{"formula": "tetragonal TaPd", "sg": "P4/nmm", "case": "+1.5% (001) biaxial strain", "xc": "DFT (PBEsol)", "remark": "without LO-TO splitting", "ω_max(Γ) [cm⁻¹]": 189}
{"formula": "orthorhombic Ni5Tl", "sg": "Cmmm", "xc": "HISS", "remark": "doubtful: the cell isn't fully relaxed", "calculated energy gap [eV]": 0.00}
{"formula": "monoclinic Zn3AsCl2I", "sg": "Pm", "xc": "DFT (PBEsol)", "electron effective mass m* [mₑ]": 0.19}
{"formula": "RbNaZn2P2", "sg": "P-3m1", "xc": "PET-OMat-S (machine-learned potential)", "c44 [GPa]": 15.62, "ν_VRH": 0.222, "longitudinal acoustic velocity (polycrystalline average) [km s⁻¹]": 4.613, "S-wave velocity of the polycrystalline material [km s⁻¹]": 2.757, "θ_D from elastic constants [K]": 316.4}
{"formula": "tetragonal BeCdGe2P4", "sg": "I-4", "xc": "HSE06 hybrid DFT", "remark": "doubtful: it includes the strain energy of another functional's geometry", "energy relative to the composition-weighted average of CdGeP2 and BeGeP2 in their I-42d forms [meV per atom]": 47.07}
{"formula": "monoclinic Pt5Cd", "sg": "C2/m", "case": "same cell size and shape as Pt5Zn", "xc": "DFT (PBEsol)", "remark": "without LO-TO splitting", "ω_max(Γ) [cm⁻¹]": 228}
{"formula": "GaAl3N4", "sg": "C2/m", "case": "-3% biaxial strain in the (001) plane", "xc": "r2SCAN meta-GGA", "first-shell N bond distance (max.) [Å]": 2.110, "lattice strain perpendicular to the (001) planes [%]": 1.944}
{"formula": "tetragonal ordered Mg0.5Zn0.5O", "sg": "I41/amd", "case": "ε_[001] = -0.8%, uniaxial", "xc": "rigid-ion Morse (force field)", "strain energy [meV per atom]": 0.484, "applied uniaxial stress (σ > 0 for tension) [GPa]": -2.123}
{"formula": "tetragonal RbHgP", "sg": "P4/nmm", "xc": "WC", "calculated energy gap [eV]": 0.00}
{"formula": "orthorhombic Zn5SSe3Te", "sg": "Imm2", "xc": "r2SCAN meta-GGA", "remark": "doubtful", "hole effective mass (harmonic mean over directions) [mₑ]": 0.321}
{"formula": "Sr4BaS5", "sg": "I4/mmm", "xc": "DFT (PBEsol)", "θ_D from elastic constants [K]": 313.3}
{"formula": "triclinic K2Sn2Se5S", "sg": "P1", "xc": "M06-2X", "calculated energy gap [eV]": 4.48}
{"formula": "Ga2AlB2As5", "sg": "Cm", "xc": "r2SCAN meta-GGA", "lowest ω_opt(Γ) (< 0 if imaginary) [cm⁻¹]": 71.93}
{"formula": "rhombohedral ordered In0.5Ga0.5N", "sg": "R-3m", "case": "-0.8% (10-10) biaxial strain", "xc": "DFT (PBEsol)", "remark": "doubtful", "low-frequency dielectric constant": 49.9}
{"formula": "weberite-type La3TaO7", "sg": "Cmcm", "case": "ε_[100] = -1%, uniaxial", "xc": "HSE06 hybrid DFT", "calculated smallest direct gap [eV]": 5.129, "experiment": "unstrained La3TaO7 (orthorhombic weberite, Cmcm): band gap 4.6 eV"}
{"formula": "trigonal RbLiSnCl6", "sg": "P312", "case": "at 2 GPa", "xc": "HSE06 hybrid DFT", "calculated smallest direct gap [eV]": 4.508}
{"formula": "orthorhombic MgCd2Hg2Te5", "sg": "Imm2", "xc": "AM05+U", "calculated energy gap [eV]": 0.28}
{"formula": "tetragonal RbCsSe", "sg": "P4/nmm", "xc": "DFT (PBEsol)", "c33 [GPa]": 32.27, "c44 [GPa]": 2.39, "ν_VRH": 0.335, "longitudinal acoustic velocity (polycrystalline average) [km s⁻¹]": 2.162, "S-wave velocity of the polycrystalline material [km s⁻¹]": 1.077, "θ_D from elastic constants [K]": 104.2}
{"formula": "tetragonal Cu2HgSiS4", "sg": "I-42m", "xc": "HSE06 hybrid DFT", "calculated smallest direct gap [eV]": 1.564}
{"formula": "TiPdNiGa", "sg": "F-43m", "case": "on the lattice of TiPdNiAl", "xc": "OFR2", "mean density of states in a window of roughly ±0.2 eV centred on E_F [states/eV per atom]": 0.811, "mean carrier speed at the Fermi energy [10⁵ m/s]": 3.089, "maximum site-projected spin moment [μB]": 0.000}
{"formula": "hexagonal gallium mononitride", "case": "+3% (10-10) biaxial strain", "xc": "HSE06 hybrid DFT", "remark": "without LO-TO splitting", "ω_max(Γ) [cm⁻¹]": 660, "experiment": "unstrained GaN (P63mc): highest zone-centre phonon 692 cm⁻¹ (300 K, inelastic x-ray scattering)"}
{"formula": "CuIn2AsSe2", "sg": "I-4m2", "xc": "vdW-DF2", "calculated energy gap [eV]": 0.00}
{"formula": "orthorhombic TiWN", "sg": "Imma", "xc": "r2SCAN meta-GGA", "room-temperature resistivity [uOhm cm]": 32.0}
{"formula": "orthorhombic La4NiAl3", "sg": "Pmm2", "xc": "PET-OMat-S (machine-learned potential)", "cell volume per atom [Å³ per atom]": 27.5}
{"formula": "cubic LiScAuGa", "sg": "F-43m", "xc": "r2SCAN meta-GGA", "calculated smallest direct gap [eV]": 1.274}
{"formula": "tetragonal Al3BN2P2", "sg": "P-4m2", "xc": "DFT (PBEsol)", "bulk modulus B [GPa]": 151}
{"formula": "monoclinic hafnium dioxide", "sg": "P21/c", "case": "ε_[001] = +3%, uniaxial", "xc": "r2SCAN meta-GGA", "first-shell O bond distance (max.) [Å]": 2.285, "⟨ε_⊥⟩ [%]": -0.713}
{"formula": "triclinic MgCdSn2P2As2", "sg": "P1", "case": "ε_[100] = +1.5%, uniaxial", "xc": "DFT (PBEsol)", "remark": "without LO-TO splitting", "ω_max(Γ) [cm⁻¹]": 349}
{"formula": "tetragonal In2PBi", "sg": "I-42d", "xc": "WC", "formation energy [eV per atom]": -0.04}
{"formula": "rhombohedral SrAg4P2", "sg": "R-3m", "xc": "WC", "mean density of states in a window of roughly ±0.2 eV centred on E_F [states/eV per atom]": 0.113}
{"formula": "orthorhombic Pd2Pt3Ag4", "sg": "Fmm2", "xc": "SG4", "cell volume per atom [Å³ per atom]": 15.5}
{"formula": "chalcopyrite zinc germanium diphosphide", "sg": "I-42d", "case": "+1.2% (001) biaxial strain", "xc": "r2SCAN meta-GGA", "strain energy [meV per atom]": 2.391, "avg. in-plane stress (+ = tension) [GPa]": 1.625}